{"compound": "magnesium germanium nitride", "space_group": "R3m", "method": "BLYP", "remark": "doubtful: it includes the strain energy of another functional's geometry", "ΔEf [eV per atom]": -0.4}
{"compound": "Al1 Ga2 In1 O6", "space_group": "Cm", "method": "SevenNet-l3i5 (machine-learned potential)", "ΔEf [eV per atom]": -2.0}
{"compound": "wurtzite lithium fluoride", "measured": "LiF (Fm-3m): volume 8.17 Å³/atom (diffraction)", "method": "r2SCAN meta-GGA", "atomic volume [Å3/atom]": 10}
{"compound": "zinc blende Si0.5Ge0.5", "system": "(001) in-plane biaxial strain of -1%", "method": "DFT (PBEsol)", "lowest q = 0 optical phonon frequency ν_opt (minus sign if imaginary) [1/cm]": 411.4}
{"compound": "As1 B2 N1", "space_group": "C2/m", "method": "rVV10", "ΔEf [eV per atom]": -0.1}
{"compound": "hexagonal close-packed rhenium", "system": "(0001) in-plane biaxial strain of +0.75%", "method": "DFT (PBEsol)", "lowest q = 0 optical phonon frequency ν_opt (minus sign if imaginary) [1/cm]": 88.49}
{"compound": "ordered Hf0.75Zr0.25Se2", "space_group": "C2/m", "system": "(100) in-plane biaxial strain of +1%", "method": "HSE06 hybrid DFT", "computed lowest direct band-gap energy E_dir [eV]": 1.306}
{"compound": "m-Ni4B3", "system": "(001) in-plane biaxial strain of +2%", "measured": "unstrained Ni4B3 (C2/c): volume 8.52 Å³/atom (diffraction)", "method": "r2SCAN meta-GGA", "atomic volume [Å3/atom]": 9}
{"compound": "O6 Sn1 Sr2 Zr1", "space_group": "Amm2", "method": "HSEsol", "computed lowest direct band-gap energy E_dir [eV]": 4.686}
{"compound": "Al5 Ga3 Se4 Te4", "system": "free-standing 2D crystal, +0.8% equibiaxial in-plane strain", "method": "DFT (PBE)", "remark": "doubtful", "ionisation energy [eV]": 5.1}
{"compound": "Ba2MnFeO6", "space_group": "P4/mmm", "method": "r2SCAN meta-GGA", "total magnetic moment per atom [μB per atom]": 0.7}
{"compound": "Ag2 Na1", "space_group": "Fd-3m", "measured": "volume 20.72 Å³/atom (diffraction)", "method": "r2SCAN meta-GGA", "atomic volume [Å3/atom]": 21}
{"compound": "Al1 La2 O6 Sc1", "space_group": "P4/mmm", "system": "in the unit cell of La2GaAlO6", "method": "DFT (PBEsol)", "average nearest-neighbor distance ⟨dNN⟩ [Å]": 2.026, "average Sc-site bond length (6 nearest neighbors) [Å]": 1.947}
{"compound": "Mo1 W2", "space_group": "P-3m1", "method": "r2SCAN meta-GGA", "electronic DOS in a window of about ±0.2 eV centered on the Fermi energy [states/eV per atom]": 0.448, "avg. Fermi velocity vF [10⁵ m/s]": 8.185}
{"compound": "F4 Sc1 Tl1", "space_group": "P4/mmm", "method": "r2SCAN meta-GGA", "CBM effective mass [m_0]": 0.64}
{"compound": "Ba2 O6 Ti1 Zr1", "space_group": "Fm-3m", "system": "+1.5% strain along [110], no Poisson relaxation", "method": "DFT (PBE)", "reciprocal of the direction-averaged inverse hole effective mass [m_0]": 1.233, "strain energy per atom [meV per atom]": 2.821, "σ (uniaxial, tension positive) [GPa]": 4.218}
{"compound": "zinc metastannate", "space_group": "R32", "method": "rigid-ion Morse (force field)", "Hill shear modulus [GPa]": 75.70, "Hill Young's modulus EH [GPa]": 196.2, "elastic stiffness c11 [GPa]": 268.9, "elastic stiffness c12 [GPa]": 112.8, "elastic stiffness c13 [GPa]": 97.82, "elastic stiffness c33 [GPa]": 285.9}
{"compound": "Al2 Ga1 Sb3", "space_group": "Imm2", "method": "r2SCAN meta-GGA", "atomic volume [Å3/atom]": 29}
{"compound": "NiAl5", "space_group": "P4/mmm", "method": "DFT (PBE)", "remark": "without LO-TO splitting", "highest optical phonon frequency at Γ [1/cm]": 305}
{"compound": "Ge1 O8 Si2 Sn1", "space_group": "P1", "method": "r2SCAN meta-GGA", "CBM effective mass [m_0]": 0.70}
{"compound": "cotunnite-type SrH2", "space_group": "Pnma", "system": "-1.2% biaxial strain in the (001) plane", "method": "DFT (PBE)", "remark": "without LO-TO splitting", "highest optical phonon frequency at Γ [1/cm]": 1049}
{"compound": "C40 vanadium disilicide", "space_group": "P6422", "system": "(10-10) in-plane biaxial strain of -1.5%", "measured": "unstrained VSi2 (P6422): volume 12.82 Å³/atom (diffraction)", "method": "r2SCAN meta-GGA", "atomic volume [Å3/atom]": 12}
{"compound": "MoO3", "space_group": "Pna21", "measured": "MoO3 (rhombic, Pnma): density 4.7 g/cm³", "method": "DFT-LDA", "unit-cell edge length a [Å]": 5.447, "unit-cell parameter b [Å]": 5.295, "c-axis length [Å]": 7.151, "density [g/cc]": 4.636, "average nearest-neighbor distance ⟨dNN⟩ [Å]": 1.771, "smallest first-neighbour distance of molybdenum [Å]": 1.743}
{"compound": "HfMoS4", "space_group": "Pm", "system": "-2% biaxial strain in the (001) plane", "method": "PBE+D3(BJ)", "unit-cell edge length a [Å]": 5.716, "unit-cell parameter b [Å]": 3.235, "c-axis length [Å]": 6.204, "density [g/cc]": 6.114, "average nearest-neighbor distance ⟨dNN⟩ [Å]": 2.433, "smallest first-neighbour distance of hafnium [Å]": 2.487}